Computed values

1. plattnerite (PbO2): MACE-MPA-0 (a learned potential that was trained on PBE), at its own relaxed structure and not DFT's formation energy -0.76 eV atom⁻¹ [measured: formation enthalpy -0.9584 eV/atom (plattnerite, 298.15 K)]
2. rocksalt KCl (Fm-3m): optB86b-vdW frequency of the q = 0 transverse optical mode 150 cm⁻¹ [measured: zone-centre TO phonon 141.6 cm⁻¹ (300 K)]
3. Cs2AgBiBr6 (Fm-3m): r2SCAN+rVV10 maximum phonon frequency at Γ with the non-analytical term correction 183 cm⁻¹
4. double perovskite Ca2AlNbO6: r2SCAN0 calculated min. direct gap 6.37 eV
5. Fe2Mo3O8 (P63mc), on the r2SCAN+U structure: mTASK calculated Eg 0.46 eV [measured: band gap 1.0 eV (polar hexagonal A2Mo3O8 (kamiokite type), single crystal, optical transmittance)]
6. mullite-type Bi2Ga4O9: PBE+D3 K0 91 GPa [measured: bulk modulus 102 GPa (synchrotron powder XRD in diamond anvil cell)]
7. Ba5(BO3)3F (Pnma): PBE0 calculated min. direct gap 6.35 eV [measured: optical gap 5.42 eV (orthorhombic, Sr5(BO3)3F type, single crystal, 80 K, optical absorption)]
8. NiO (Fm-3m): PBE+U lattice parameter a 4.251 Å [measured: a = 4.168 Å (face-centred cubic)]
9. C15 ZrFe2: optB86b-vdW net spin moment 1.00 μB per atom [measured: net moment 1.15 μB/atom (at 4.2 K, from the saturation magnetisation, on a single crystal)]
10. BaCuTeF (P4/nmm): optB88-vdW formation energy -2.06 eV atom⁻¹
11. RhSb3 (Im-3): BEEF-vdW lattice parameter a 9.449 Å [measured: a = 9.232 Å (skutterudite, 298 K)]
12. CdSiP2 (I-42d): vdW-DF2 cell volume per atom 23.1 Å^3/atom
13. Ba2TbNbO6 (I4/m): PBEsol (remark: of the electrons alone, at long wavelengths) refractive index 2.22, refractive index anisotropy (Δn) 0.0230
14. C15 YFe2 (Fd-3m): rev-vdW-DF2 spin moment per Y atom 0.28 μB, spin moment per Fe atom 1.78 μB [measured: ordered moment 1.77 μB (cubic, for Fe, from net magnetization and neutron Y moment)]
15. Na2MnGe2Se6 (I4/mcm): PBEsol lattice parameter a 7.715 Å, cell length c 18.714 Å [measured: a = 7.772, c = 19.077 Å (153 K, diffraction)]
16. CsCl-type HfRh: optB86b-vdW vL 4.04 km s⁻¹, transverse speed of sound 1.32 km s⁻¹, θD 161 K [measured: HfRh (phase not stated): Debye temperature 270 K (calorimetric, annealed 3 h at 1600 °C, low-temperature specific heat)]